Compound	Space group	System	Method	Remark	Result	lab value
ordered Mg0.5Hg0.5S	R-3m, No. 166	pressure: 6 GPa	GW (G₀W₀@r²SCAN)	-	calculated minimum direct band gap 3.123 eV	-
ordered Zn0.5Cd0.5S0.25Se0.25Te0.5	Fmm2, No. 42	-	DFT (PBEsol)	-	conduction-band effective mass 0.07 m₀	-
BeAl2SiN4	I-42m, No. 121	-	rMGGAC	doubtful	direction-averaged hole mass mh (harmonic mean) 0.744 m₀	-
Cr-Ga compound Cr4Ga	I4/m, No. 87	-	HSE06 hybrid DFT	-	electronic density of states near the Fermi level (within about 0.2 eV) 0.461 states/eV per atom; GH 146.6 GPa; Hill Young's modulus EH 366.7 GPa; single-crystal elastic constant C11 421.6 GPa; single-crystal elastic constant C12 156.2 GPa; single-crystal elastic constant C13 152.3 GPa	-
ordered SbTeSe0.75S0.25	P1, No. 1	-	PET-OMAD-S+D3(BJ) (machine-learned potential)	-	GH 16.87 GPa; Hill Young's modulus EH 44.80 GPa; maximum phonon frequency at Γ (simulation cell) 276.1 cm⁻¹; ν_VRH 0.328; isotropic aggregate VP 3.136 km/s; aggregate shear-wave velocity VS 1.587 km/s	-
lanthanum iron nickel silicide (LaFeNiSi2)	I-4m2, No. 119	-	DFT (PBEsol)	without LO-TO splitting	highest-frequency Γ mode without LO–TO splitting 383 cm⁻¹	-
Hg3In3As2PSe3	Cm	+4.5% biaxial strain in the (010) plane, other dimensions held	r2SCAN meta-GGA	without LO-TO splitting	highest-frequency Γ mode without LO–TO splitting 282 cm⁻¹	-
strontium bismuth iodide (Sr2BiI)	R-3m, No. 166	-	HISS	-	atomic volume 41.3 A^3/atom	-
scandium cobalt boride (ScCo3B2)	P6/mmm, No. 191	-	r2SCAN meta-GGA	-	atomic volume 10.0 A^3/atom	volume 10.27 Å³/atom (diffraction)
CaBiAsO6	P312	-	DFT (PBEsol)	without LO-TO splitting	highest-frequency Γ mode without LO–TO splitting 639 cm⁻¹	-
hafnon (HfSiO4)	-	-	DFT (PBEsol)	-	K0 235 GPa	-
LiC2O2	C2/m, No. 12	(010) biaxial strain, ε = +2%	r2SCAN meta-GGA	-	atomic volume 11.3 A^3/atom	-